| Formula | Space group | System | Theory | Remark | Result | measured |
|---|---|---|---|---|---|---|
| 21R-SiC | - | under biaxial strain of +1.6% in the (10-10) plane | GGA-PBEsol | - | mean atomic volume 10.6 Å³ per atom | unstrained SiC (P3m1): volume 10.34 Å³/atom (diffraction) |
| SrO<sub>2</sub> | I4/mmm | - | PBE+D3(BJ) | without LO-TO splitting | highest Γ-point phonon frequency 903 cm-1 | highest zone-centre phonon 865 cm⁻¹ (powder, Raman) |